| crystal | space group | system | method | remark | result | experimental value |
|---|---|---|---|---|---|---|
| AlNaSe$_{2}$ | I-42d | -0.8% uniaxial strain parallel to [110] | PET-OMat-S+D3(BJ) (machine-learned potential) | doubtful: it relaxed to a cell whose proportions differ from the given one's by over 8% | volume 25.1 A^3/atom | unstrained AlNaSe2 (C2/c): volume = 24.88 Å³/atom (diffraction) |
| Ga$_{4}$PAsSb$_{2}$ | Amm2 | at a pressure of 1 GPa | r2SCAN meta-GGA | - | Debye characteristic temperature from elastic data 321.0 K | - |
| RhCdH$_{6}$ | R-3 | - | MS0 | - | calculated band gap E$_{g}$ 0.00 eV | - |
| C7H10O5 | P21 | at 3 GPa | HSE06+D3(BJ) | - | electron effective mass 3.39 m_e | - |
| VNiO$_{4}$ | C2/m | -1.5% uniaxial strain parallel to [010] | r²SCAN+rVV10 | - | DOS near E$_{F}$ (about ±0.4 eV) 0.190 states/eV per atom; spin polarization around the Fermi energy 91.15 %; maximum local spin moment 0.909 μB | - |
| ordered Hf$_{0.25}$Zr$_{0.75}$S$_{2}$ | C2/m | shear strain of +1.8% between the [010] and [100] directions | HSE06@PBE | - | calculated band gap E$_{g}$ 1.85 eV | - |
| Pb5S2Se2Te | C2/m | -2.25% uniaxial strain along [010], other dimensions held | DFT (PBEsol) | - | energy difference ΔE with respect to the unstrained lattice 6.683 meV atom⁻¹; uniaxial stress σ (positive in tension) -3.465 GPa | - |
| GaCaF$_{5}$ | C2/m | - | SevenNet-0 (machine-learned potential) | - | volume 14.9 A^3/atom | - |
| Fr3HF2 | P-3m1 | - | HSEsol | - | second-order elastic constant C$_{33}$ 28.21 GPa; second-order elastic constant C$_{44}$ 12.39 GPa; Poisson's ratio (Voigt–Reuss–Hill average) 0.287; polycrystalline longitudinal sound velocity 2.164 km/s; polycrystalline transverse sound velocity 1.183 km/s; Debye characteristic temperature from elastic data 127.3 K | - |
| WMnSr$_{2}$O$_{6}$ | P2$_{1}$/c | (100) plane strained biaxially by +2.4% | DFT (PBEsol) | not the ground state | calculated band gap E$_{g}$ 0.21 eV | - |
| Pt$_{3}$Fe$_{5}$ | P4/mmm | - | DFT-LDA | - | DOS near E$_{F}$ (about ±0.2 eV) 1.075 states/eV per atom; spin polarization around the Fermi energy -46.26 %; maximum local spin moment 2.708 μB | - |
| Sn$_{2}$Co$_{4}$CuMn | P4/mmm | (001) plane strained biaxially by +0.75% | DFT (PBEsol) | - | calculated band gap E$_{g}$ 0.00 eV | - |